First-principles data

| formula | space group | case | theory | remark | result | experiment |
|---|---|---|---|---|---|---|
| W3MoS8 | P-6m2 | - | CHGNet 0.3.0+D3(BJ) (machine-learned potential) | - | frequency of the lowest Γ-point optical mode (negative values denote imaginary frequencies) 12.47 cm-1 | - |
| BaSrCd4Si4 | Cm | +2% biaxial strain in the (001) plane | DFT (PBEsol) | - | longest Si–X distance (X = first-shell neighbor) 2.809 Å; lattice strain perpendicular to the (001) planes -1.117 % | - |
| SnSrTi2O6 | Fm-3m | - | DFT (r2SCAN) | doubtful | conduction-band effective mass 0.64 mₑ | - |
| WSeTe | - | ultrathin sheet, biaxial strain ε∥ = +3% | DFT (PBEsol) | - | calculated smallest valence-to-conduction band gap at the same k-point 1.150 eV | - |
| CdSn2ZnO4 | P4mm | - | PBE+D3(BJ) | - | density 6.502 g/cm³; mean nearest-neighbor separation 2.159 Å; cell length a 3.953 Å; length of lattice vector c 7.831 Å; mean bond length between the Cd site and its 4 nearest neighbours 2.235 Å | - |
| NiSrK2N6O12 | Fm-3, No. 202 | P = 3 GPa | DFT (r2SCAN) | - | V/N 12.1 Å3/atom | NiSrK2N6O12 (Fm-3) at ambient pressure: volume 13.18 Å³/atom (diffraction) |
| Re2Hf | P6_3/mmc, No. 194 | - | DFT (PBEsol) | - | cell length a 5.224 Å; length of lattice vector c 8.562 Å; density 18.09 g/cm³; mean nearest-neighbor separation 2.721 Å; shortest center-to-vertex distance in the Re coordination polyhedron 2.533 Å; longest Re–X distance (X = first-shell neighbor) 2.691 Å | a = 5.239, c = 8.584 Å |
| Heusler MnCo2Si | Fm-3m, No. 225 | strained +2.25% in shear between [110] and [001] | DFT (PBEsol) | - | average DOS within approximately ±0.2 eV of the Fermi level 0.300 states/eV per atom; mean carrier speed at the Fermi energy 5.181 10⁵ m/s; spin polarization ratio near the Fermi energy 96.89 %; largest atomic spin magnetic moment 2.932 Bohr magnetons; E_strain 2.694 meV per atom; shear stress τ 3.591 GPa | unstrained MnCo2Si (L21, Fm-3m): ordered moment 3.6 μB (for Mn) |
| NiCo | R-3m, No. 166 | - | EAM (force field) | - | V/N 11.0 Å3/atom | - |
| TiSr2N2F2 | I4/mmm, No. 139 | - | DFT (PBE) | - | V/N 15.3 Å3/atom | - |
| FePtPdNi | Pmmm | - | DFT (PBE) | - | magnetization M 1.17 μB per atom | - |
| MoW2HfN4 | P3m1, No. 156 | - | PET-MAD-S 1.6 (machine-learned potential) | without LO-TO splitting | ω_max(Γ) 585 cm-1 | - |
| GeSi9 | I-4 | -2.4% biaxial strain in the (001) plane, other dimensions held | DFT (PBEsol) | - | calculated smallest valence-to-conduction band gap at the same k-point 0.875 eV | - |
| PbInLi2 | Fm-3m, No. 225 | (001)-plane biaxial strain: +3%, cell clamped out of plane | DFT (PBEsol) | - | E_strain 7.803 meV per atom; average of the two in-plane principal stresses (tension taken as positive) 2.086 GPa | - |
| Ga2YLaO6 | P3m1, No. 156 | - | WC | - | calculated bandgap 1.22 eV | - |
| GeBi2Te4 | - | ultrathin sheet, biaxial strain ε∥ = +1.5% | DFT (PBE) | doubtful | EA 5.16 eV | - |
| Bi2Zn3S2Cl8 | C2/m, No. 12 | - | r²SCAN+D3(BJ) | - | density 4.505 g/cm³; mean nearest-neighbor separation 2.535 Å; cell length a 12.35 Å; b-axis length 7.204 Å; length of lattice vector c 8.984 Å; interaxial angle β in the conventional cell 117.5 ° | - |
| Sr4Mg3CoF16 | Cm | - | PBE+U | - | magnetization M 0.12 μB per atom | - |
| WO2 | - | ultrathin sheet | PET-MAD-S 1.6 (machine-learned potential) | - | average two-dimensional elastic modulus E2D 230.6 N/m | - |
| In4AsN3 | P-43m, No. 215 | - | DFT-LDA | - | V/N 18.1 Å3/atom | - |
| ScInO3 | R-3c, No. 167 | - | DFT (PBEsol) | - | hole effective mass mh* harmonically averaged over directions 0.768 mₑ; GH 56.50 GPa; VRH Young's modulus 151.2 GPa; C11 273.9 GPa; C12 185.9 GPa | - |
| CdP4 | P4_12_12, No. 92 | - | DFT (r2SCAN) | - | E_form -0.13 eV/atom | - |
| ZnGeN2 | P-6m2 | at 1.5 GPa | PBE+D3(BJ) | - | calculated bandgap 0.00 eV | ZnGeN2 (Pna21) at ambient pressure: band gap 3.4 eV (direct) |
| WTa | Cmmm, No. 65 | ε = +3% along [100], all other strain components zero | DFT (PBEsol) | - | mean nearest-neighbor separation 2.797 Å; shortest center-to-vertex distance in the W coordination polyhedron 2.797 Å; longest W–X distance (X = first-shell neighbor) 2.817 Å | - |
| HgBr | I4/mmm, No. 139 | - | DFT-LDA | without LO-TO splitting | ω_max(Γ) 212 cm-1 | highest zone-centre phonon 221 cm⁻¹ (tetragonal, single crystal, 300 K, A1g mode, Raman scattering) |
| TlI-type SnS | - | - | rev-vdW-DF2 | - | frequency of the lowest Γ-point optical mode (negative values denote imaginary frequencies) -72.23 cm-1 | - |
| Mg5S3Se2 | I-4m2, No. 119 | - | DFT (PBEsol) | - | V/N 23.9 Å3/atom | - |
| Al3P2As | P3m1, No. 156 | [1-100] axis strained uniaxially by -1.5% | PET-OMAD-S (machine-learned potential) | - | E_strain 1.583 meV per atom; σ (uniaxial, tension positive) -1.584 GPa | - |
| Ti2Mg3O7 | Cmc2_1, No. 36 | biaxially strained by +2.4% in the (001) plane | PET-MAD-S 1.6 (machine-learned potential) | - | E_strain 10.75 meV per atom; average of the two in-plane principal stresses (tension taken as positive) 6.916 GPa | - |
| CoGe | Pm-3m, No. 221 | lattice fixed to that of CoFe | DFT (PBEsol) | - | largest atomic spin magnetic moment 0.499 Bohr magnetons; GH 26.07 GPa; VRH Young's modulus 75.67 GPa; Poisson's ratio νH in the Hill approximation 0.451 | - |
| InYAg2Se4 | I-4, No. 82 | - | DFT-LDA | - | conduction-band effective mass 0.18 mₑ | - |
| ZrHfO4 | P-4m2, No. 115 | biaxially strained by -1.5% in the (001) plane | DFT (PBE) | - | lattice strain perpendicular to the (001) planes 0.695 % | - |